Computed values

Crystal, Symmetry, System, Method, Remark, Result, expt.
Ta4Cr, R-3m, on the lattice of V4Cr, r²SCAN, -, density of states within about 0.2 eV of the Fermi level 0.752 states/eV per atom, -
Ti2MoGe2Si4, C222, -, LDA, -, density of states within about 0.2 eV of the Fermi level 0.308 states/eV per atom, -
F2HfO3Sr2, P4/nmm, -, PBEsol+U, -, calculated band gap 3.5 eV, -
Pd (palladium), -, (111) in-plane biaxial strain of +0.75%, PET-MAD-S 1.6 (machine-learned potential), -, volume 15 Å³ per atom, unstrained Pd (Fm-3m): volume = 14.75 Å³/atom (diffraction)
Mg2ZnAs2, P3m1, -, LDA, doubtful: it includes the strain energy of another functional's geometry, energy of formation -0.5 eV per atom, -
TiNb2Ru3, P4/mmm, -, r²SCAN, -, volume 15 Å³ per atom, -
SnZnSeTe, Pmn21, -, HSE06, -, calculated band gap 1.3 eV, -
Ir3Na3SSe5, Cm, -, r²SCAN, doubtful, hole mass (harmonic mean over directions) 0.975 m_e, -